Calculated properties

hybrid DFT (HSE06) run on Ge6SiO8 (F-43m) finished: calculated direct gap Eg^dir = 3.64 eV
hybrid DFT (HSE06) run on Bi2Sr2Te5 (P-3m1, trigonal) finished: calculated direct gap Eg^dir = 1.09 eV, calculated Eg^SOC = 0.11 eV
hybrid DFT (HSE06) run on Al2ZnSe4 (I-4, tetragonal) finished: calculated direct gap Eg^dir = 3.27 eV, theoretical density = 4.24 g/cm³ [lab value: band gap 3.52 eV (13 K, optical energy gap), density 4.37 g/cm³ (chalcopyrite type)]
hybrid DFT (HSE06) run on GaMgAgSe3 (P21, monoclinic) finished: calculated direct gap Eg^dir = 2.04 eV, calculated Eg^SOC = 1.98 eV, theoretical density = 4.74 g/cm³, decomposition energy (negative if stable) = 5 meV atom⁻¹